Task: estimate the PET-OMat-S (machine-learned potential) result for PbZn<sub>2</sub>STe<sub>2</sub> in #44.
Answer: volume 31.4 Å³ per atom

Q: What does rev-vdW-DF2 give for ZrTiSe<sub>3</sub>Te in #8 (under biaxial strain of -3% in the (100) plane)?
A: The volume is 23.6 Å³ per atom.

Q: What does HSE06 give for CdAl<sub>4</sub>As<sub>2</sub>P<sub>2</sub>S in #6 (under biaxial strain of -1.5% in the (001) plane)?
A: The volume is 21.8 Å³ per atom.

Q: What does r2SCAN give for HfZr<sub>2</sub>Mn<sub>3</sub> in #164 (FM)?
A: The volume is 18.4 Å³ per atom.

Task: estimate the SevenNet-0 (machine-learned potential) result for Ba<sub>3</sub>Nb<sub>2</sub>SnO<sub>9</sub> in #164 (under biaxial strain of +2% in the (10-10) plane) (remark: doubtful: this method may have relaxed the cell to another structure than the given one).
Answer: volume 15.6 Å³ per atom

Q: What does PBEsol give for BaS in #194?
A: The volume is 31.4 Å³ per atom.
In experiments on BaS (Fm-3m), the volume is 32.58 Å³/atom (diffraction).

Q: What does PBEsol give for Al<sub>2</sub>Ti<sub>2</sub>O<sub>7</sub> in #15 (at 3 GPa)?
A: The volume is 11.5 Å³ per atom.

Q: What does r2SCAN give for SnCd4Te5 in R3m?
A: The volume is 37.2 Å³ per atom.

Task: estimate the PET-OMat-S (machine-learned potential) result for Zr8In4Zn3Ga in I4/mmm.
Answer: volume 20.4 Å³ per atom

Q: What does SevenNet-l3i5 (machine-learned potential) give for Ba<sub>6</sub>SnO<sub>8</sub> in #225?
A: The volume is 21.7 Å³ per atom.

Q: What does BEEF-vdW give for pyrite-type PdSe<sub>2</sub>?
A: The volume is 21.2 Å³ per atom.
When PdSe2 (Pbca) is measured, the volume is 21.20 Å³/atom (diffraction).

Q: What does PBEsol give for RbKNaAgF6 in F-43m?
A: The volume is 15.8 Å³ per atom.

Task: estimate the HSE06 result for Ta<sub>3</sub>Ru in #223.
Answer: volume 16.8 Å³ per atom

Q: What does PET-OMat-S (machine-learned potential) give for FeBiTe in P21/c?
A: The volume is 21.9 Å³ per atom.

Q: What does r2SCAN give for In2Al2AsSb3 in Fmm2?
A: The volume is 30.4 Å³ per atom.

Q: What does PBEsol give for CsCdCl<sub>2</sub>Br in #123?
A: The volume is 29.8 Å³ per atom.

Task: estimate the r2SCAN result for TaPt<sub>6</sub>Pb in #65 (ordered variant in P4/mmm).
Answer: volume 16.5 Å³ per atom

Q: What does HISS give for Au8Zn2Al in C2/m?
A: The volume is 16.6 Å³ per atom.

Q: What does TM give for Fe<sub>2</sub>ZnSi in #123?
A: The volume is 11.0 Å³ per atom.

Task: estimate the MS-PBEl result for VNi<sub>2</sub>Al in #123 (under biaxial strain of +2% in the (001) plane).
Answer: volume 11.9 Å³ per atom

Task: estimate the r2SCAN result for Ta<sub>2</sub>Nb<sub>9</sub> in #12 (+1.5% [001] uniaxial strain).
Answer: volume 18.0 Å³ per atom

Q: What does HISS give for Au<sub>6</sub>InSb in #139?
A: The volume is 19.0 Å³ per atom.

Task: estimate the PBEsol+D3 result for Mg2CdZnTe4 in P-4m2.
Answer: volume 31.2 Å³ per atom

Task: estimate the HSE06 result for Pb5STe2Se2 in Imm2 (+0.5% uniaxial strain along [010]).
Answer: volume 31.0 Å³ per atom

Task: estimate the MEAM (force field) result for Mn<sub>3</sub>FeCo<sub>4</sub> in #139.
Answer: volume 11.4 Å³ per atom

Task: estimate the PBEsol result for InGa<sub>5</sub>Al<sub>2</sub>P<sub>2</sub>As<sub>6</sub> in #42 (under biaxial strain of -3% in the (001) plane).
Answer: volume 22.0 Å³ per atom

Q: What does MACE-MPA-0 (machine-learned potential) give for MgVCo<sub>4</sub>Ga<sub>2</sub> in #123?
A: The volume is 12.2 Å³ per atom.

Q: What does LDA give for AuSi4Sb2 in C2/m (+2% biaxial strain in the (001) plane)?
A: The volume is 21.2 Å³ per atom.

Q: What does HSE06 give for Ba<sub>3</sub>Cu<sub>2</sub>P<sub>4</sub> in #12?
A: The volume is 23.2 Å³ per atom.

Q: What does r2SCAN give for RhCo<sub>3</sub>C in #221 (remark: doubtful)?
A: The volume is 10.8 Å³ per atom.

Task: estimate the r2SCAN result for Ba2InAl in R3m.
Answer: volume 45.0 Å³ per atom

Q: What does HSE06 give for Ti5C2N3 in Immm?
A: The volume is 9.6 Å³ per atom.